rhombohedral BiSb<sub>3</sub>Te<sub>6</sub> (R-3m) by G0W0@r2SCAN -> computed electronic energy gap E<sub>g</sub> in the G0W0 approximation 0.62 eV [measured: BiSb3Te6 (alloy, R-3m): band gap 0.17 eV (FTIR absorption edge)]
tetragonal ordered AlSb<sub>0.5</sub>P<sub>0.5</sub> (I-42d) by DFT-r2SCAN -> bulk modulus B 71 GPa
orthorhombic palladium boride Pd<sub>2</sub>B (Pnnm), (110) face by RPBE -> RPBE adsorption energy of OH -0.41 eV
CuCdZnTe3 (Cm), (211) surface by r2SCAN+rVV10 -> E<sub>surf</sub> 0.50 J/m²
monoclinic VTaTi<sub>2</sub>HfC<sub>5</sub> (Cm) by DFT-r2SCAN -> computed E<sub>gap</sub> 0.00 eV
Os2Ga5Si (Cmm2) by DFT-r2SCAN -> formation enthalpy -0.24 eV/atom
rhombohedral Ba<sub>3</sub>NF<sub>3</sub> (R-3), (2-1-16) face by r2SCAN+rVV10 -> E<sub>surf</sub> 0.42 J/m²
tetragonal Ni-Ir-Cu-Pb compound Ni<sub>3</sub>Ir<sub>2</sub>Cu<sub>2</sub>Pb (P4/nmm) by DFT-r2SCAN (remark: the magnetic order is undecided) -> net magnetization 0.00 μ_B/atom
triclinic Bi<sub>2</sub>B<sub>3</sub>Br<sub>3</sub> (P1), (111) face by r2SCAN+rVV10 (remark: may be polar) -> E<sub>surf</sub> 0.31 J/m²
orthorhombic aluminum tin oxide Al<sub>2</sub>SnO<sub>4</sub> (Ama2) by r2SCANh -> computed E<sub>gap</sub> 4.70 eV
rhombohedral Hf-Nb-Co compound Hf<sub>3</sub>NbCo<sub>8</sub> (R3m) by DFT-r2SCAN -> density 11.31 g cm⁻³, formation energy with respect to competing phases 46 meV per atom, energy of cohesion 5.48 eV/atom, total density of states (TDOS) at E<sub>F</sub> 0.66 per eV per atom
hexagonal sodium lithium antimonide Na<sub>2</sub>LiSb (P6<sub>3</sub>/mmc), H<sub>i</sub> by r2SCAN+rVV10, against HSE06's band edges -> donor ionization energy 0.95 eV, acceptor CTL w.r.t. VBM 0.41 eV, deepest defect level measured from the nearest band edge 0.41 eV, defect formation energy of interstitial hydrogen in the +1 charge state for E<sub>F</sub> at the top of the valence band 0.92 eV
cubic barium aluminum silicide BaAlSi (P2<sub>1</sub>3) by DFT-r2SCAN -> V/N 28.1 A^3/atom
tetragonal Fe<sub>2</sub>Mn<sub>2</sub>BSb<sub>2</sub> (I4/m) by DFT-r2SCAN -> net magnetization 1.52 μ_B/atom
monoclinic NbSe<sub>2</sub>S<sub>2</sub> (C2/m), H<sub>i</sub> by the study of a defect (r2SCAN+rVV10, against HSE06's band edges) -> formation energy of the defect with the Fermi level at mid-gap, under growth conditions that favour it 0.51 eV
ScIrTe4 (P2/m) by r2SCAN+D4 -> V/N 27.3 A^3/atom